Computed values

| Crystal | Symmetry | Functional | Remark | ΔEf [eV per atom] | lab value |
|---|---|---|---|---|---|
| rhombohedral VNb2TaN4 | No. 160 | DFT-PBE | - | -0.95 | - |
| B4NPAs2 | R3m | DFT (r2SCAN) | - | -0.05 | - |
| tetragonal InScLa2O6 | No. 123 | DFT-PBEsol | doubtful: it includes the strain energy of another functional's geometry | -2.94 | - |
| ZnSnO3 | Pnma | DFT-PBEsol | - | -1.59 | - |
| tetragonal TaSbS5 | No. 107 | MS2 | doubtful: it includes the strain energy of another functional's geometry | -0.12 | - |
| wurtzite CdS | - | DFT-PBEsol | - | -0.65 | formation enthalpy = -162 kJ/mol (α (hexagonal), 298 K) |
| Nb2MoGeSi5 | Cm | DFT-PBE | - | -0.39 | - |
| hexagonal Na2S | No. 194 | MACE-MPA-0 (machine-learned potential) | - | -0.98 | Na2S (Fm-3m): formation enthalpy = -365 kJ/mol, or -1.26 eV/atom (298 K, thermochemical tables) |
| tetragonal SnHfSrBaO6 | No. 129 | DFT-PBE | doubtful: it includes the strain energy of another functional's geometry | -2.77 | - |
| CeYCo6B4 | P6/mmm | DFT (r2SCAN) | doubtful: it includes the strain energy of another functional's geometry | -0.40 | - |
| orthorhombic TaTiSi4 | No. 22 | DFT (r2SCAN) | doubtful: it includes the strain energy of another functional's geometry | -0.48 | - |
| MnFeCo3Ni3 | P-4m2 | DFT-PBEsol | - | -0.01 | - |
| tetragonal Ni3Pt2CoSi6 | No. 99 | DFT-PBEsol | - | -0.56 | - |
| Mg2Zn5STe6 | R3m | DFT-PBE | - | -0.58 | - |
| cubic FeO2 | No. 227 | DFT-PBE | - | -1.08 | - |
| cubic ZrO2 | Fm-3m | DFT (r2SCAN) | - | -3.75 | ZrO2 (monoclinic, P21/c): formation enthalpy = -1100.6 kJ/mol (298 K) |